Simulation summary

Task: estimate the DFT-PBEsol result for antiperovskite Mn3GaC.
Answer: DOS near EF (about ±0.2 eV) 0.728 states/eV per atom, spin polarization around the Fermi energy -38.28 %, maximum local spin moment 1.336 μB, Drude ħω_p (rms average over x, y and z) 3.495 eV and orientation-averaged ρλ product 11.56 10⁻¹⁶ Ω m²
When Mn3GaC (Pm-3m) is measured, the ordered moment is 1.8 μB (for Mn, neutron diffraction).

Task: estimate the DFT-PBEsol result for D022 TaGa3 (at 6 gigapascals).
Answer: atomic volume 15 Å³/atom
When TaGa3 (I4/mmm) at ambient pressure is measured, the volume is 16.05 Å³/atom (diffraction).

Q: What does GFN1-xTB (tight binding) give for TaSi3C2Ge2 (No. 156)?
A: The atomic volume is 15 Å³/atom.

Task: estimate the DFT-PBEsol result for Ga4Al2P5As (No. 8) ((001) in-plane biaxial strain of -1%).
Answer: atomic volume 20 Å³/atom

Task: estimate the HSE03 result for an ultrathin sheet of ordered In0.5Ga0.5Se (keeping the InGaS2 lattice).
Answer: calculated direct gap Eg,dir 2.562 eV

Task: estimate the DFT-PBE result for Li2PbMgP2O8 (No. 147).
Answer: C33 144.5 GPa, C44 51.07 GPa, Poisson's ratio (Voigt–Reuss–Hill average) 0.267, polycrystalline longitudinal elastic wave velocity vl 5.811 km/s, speed of sound (shear waves, polycrystal) 3.277 km/s and Debye temperature derived from elastic moduli 486.2 K

Task: estimate the DFT (LDA) result for an ultrathin sheet of KBr.
Answer: calculated direct gap Eg,dir 4.978 eV

Task: estimate the DFT-PBE result for ordered Ta0.2Nb0.8N (No. 166).
Answer: atomic volume 11 Å³/atom

Q: What does Stillinger-Weber (force field) give for CdHgS2 (Cm) (-1% uniaxial strain along [100])?
A: The atomic volume is 25 Å³/atom.

Q: What does DFT (r2SCAN) give for Cs2Rb3Fe3O6 (I-42d)?
A: The magnetic moment is 0.2 μ_B/atom.

Q: What does PET-OMAD-S (machine-learned potential) give for AgBSn (No. 194)?
A: The formation energy from the elements is 0.8 eV/atom.

Task: estimate the DFT-PBE result for CsRbMg2Cl6 (No. 187) ((0001)-plane biaxial strain: -3%, cell clamped out of plane).
Answer: average nearest-neighbour interatomic distance 2.716 Å, min. Cl–1NN distance 2.504 Å and largest Cl–ligand distance in the first coordination shell 2.507 Å

Q: What does GFN1-xTB (tight binding) give for SnSi11 (No. 5) (remark: without LO-TO splitting)?
A: The highest optical phonon frequency at Γ is 460 1/cm.

Q: What does vdW-DF-C09 give for Bi2RuScO6 (No. 123) (at 8 gigapascals)?
A: The DOS near EF (about ±0.2 eV) is 0.461 states/eV per atom, the spin polarization around the Fermi energy is -11.98 % and the maximum local spin moment is 0.475 μB.

Q: What does PW91 give for zinc-blende CdTe (F-43m)?
A: The calculated bandgap is 0.6 eV.
In experiments on it, the band gap is 1.45 eV (bulk).

Q: What does DFT-PBEsol give for an ultrathin sheet of BiInSe2Te?
A: The calculated bandgap is 0.8 eV.

Q: What does DFT-PBE give for AsAlN2 (No. 156) (remark: doubtful)?
A: The length of lattice vector c is 6.979 Å.

Q: What does PET-OMat-S (machine-learned potential) give for monoclinic Ga2S3?
A: The atomic volume is 23 Å³/atom.
Measurements on it find a volume of 21.34 Å³/atom (294 K, diffraction).

Task: estimate the revTPSS result for HfNbTi2O8 (No. 6) (remark: doubtful).
Answer: DOS near EF (about ±0.4 eV) 0.311 states/eV per atom and spin polarization around the Fermi energy 44.72 %

Task: estimate the PBE+D3(BJ) result for ZrPtS4 (No. 10) ((100) in-plane biaxial strain of -3%).
Answer: largest S–ligand distance in the first coordination shell 2.531 Å and ε⊥ (normal to the (100) plane) 2.438 %

Task: estimate the CHGNet 0.3.0 (machine-learned potential) result for CoNiSi4 (No. 123).
Answer: atomic volume 13 Å³/atom

Q: What does DFT-PBE give for tetragonal SrC2 (I4/mmm) (-1.5% uniaxial strain along [110])?
A: The total energy per atom referenced to zero strain is 1.708 meV atom⁻¹ and the uniaxial stress (tension positive) is -1.406 GPa.

Q: What does DFT-PBE give for Zr2HfSiO8 (No. 35)?
A: The calculated direct gap Eg,dir is 2.552 eV.

Task: estimate the DFT-PBEsol result for B5AlN6 (No. 156).
Answer: bulk modulus 331 GPa